According to r2SCAN+rVV10, MoOCl2 (C2/m, no. 12) (remark: the magnetic order is undecided) has a largest atomic moment of 0.46 μB, a magnetisation of 0.00 T, a size of the spin polarisation at Fermi level of 0.0 % and a lead of parallel spins over the best other order of -4 meV per magnetic atom.
According to DFT-HSE06, Cs2LiAlF6 (P-3m1, no. 164) has a volume of 17.1 Å³/atom.
At the GW (G₀W₀@r2SCAN) level, (H3O)2NaAl3F12 (P6_3/mmc, no. 194) shows a computed band gap of 12.76 eV.
At the r2SCAN+rVV10 level, Si2B11O10S7 (P3, no. 143) shows a density of 2.35 g/cm³, an energy above competing phases of 38 meV/atom and a cohesive energy of 5.96 eV/atom.
At the DFT-r2SCAN level, CsCl-type CsH shows a volume of 27.8 Å³/atom. In the lab, CsH (Fm-3m) shows a volume of 32.40 Å³/atom (diffraction).
At the r2SCAN+U level, Li3FeF6 (R-3) shows a largest atomic moment of 4.09 μB, a magnetisation of 0.00 T and a lead of parallel spins over the best other order of -1 meV per magnetic atom.
At the r2SCAN+rVV10 level, LuZnScTe4 (C2/m, no. 12) shows a volume of 30.6 Å³/atom.
At the DFT-r2SCAN level, Lu2ScRhC4 (C2/m, no. 12) shows a computed band gap of 0.00 eV.
At the DFT-r2SCAN level, TiMoAl6 (P4/mmm, no. 123) shows a density of 4.19 g/cm³, an energy above competing phases of -1 meV/atom, a cohesive energy of 4.38 eV/atom and a states at Fermi level of 0.22 per eV per atom.
According to DFT-r2SCAN, Lu7Ir5Te8 (Amm2) has a shear modulus of 37 GPa and a Young's modulus of 96 GPa.
According to DFT-r2SCAN, YZr4Pb3Se (Cmcm, no. 63) has a volume of 23.2 Å³/atom.
According to DFT-r2SCAN, SrCoF6 (R-3) has a net magnetic moment of 0.12 μB/atom.
At the DFT-PBE level, ErPdSn (Pnma, no. 62) (remark: 4f levels left out) shows a computed band gap of 0.00 eV.
According to DFT-PBE, MnAlSi (P4/mmm) has a net magnetic moment of 0.00 μB/atom.
According to DFT-r2SCAN, NaCdF3 (Im-3, no. 204) has a volume of 14.6 Å³/atom.
According to DFT-r2SCAN, Ca4AuHgCd2 (P4/mmm, no. 123) has a volume of 26.3 Å³/atom.
According to DFT-PBE, LaCu2 (P6/mmm, no. 191) has a shear modulus of 17.5 GPa and a Young's modulus of 48 GPa.
At the DFT-r2SCAN level, Rb2Pb(TeO3)2 (R-3m) shows a density of 5.31 g/cm³, an energy above competing phases of 24 meV/atom and a cohesive energy of 3.76 eV/atom.
According to r2SCAN with independent particles and HSE06's gap, Cs3PO3S (P21/m) (gap: HSE06, wavelength: 589, thickness: 500) has a spread of the onset of absorption between polarisations of 0.18 eV, an absorption coefficient at 589 nm of 0.00 per μm, an electronic permittivity by independent particles of 3.07 and a Abbe number of 36.8.
According to DFT-r2SCAN, LiBeH3 (P-1, no. 2) has a formation energy of -0.26 eV/atom.
At the r2SCAN+rVV10 level, MnTiSe4 (P2/m, no. 10) shows a formation energy of -0.97 eV/atom.
According to DFT-HSE06, Na2LaAcS4 (R-3m) has a computed least direct gap of 3.75 eV.
At the r2SCAN+U level, CsTlMo2F6 (C2, no. 5) shows a density of 5.55 g/cm³ and an energy above competing phases of 206 meV/atom.
At the DFT-r2SCAN level, Li4SeO5 (I4, no. 79) shows a volume of 8.8 Å³/atom.